Computed values

optB86b-vdW predicts that cotunnite-type stannous chloride has an average volume per atom of 25.9 Å3/atom. As measured, it has a volume of 26.49 Å³/atom (diffraction).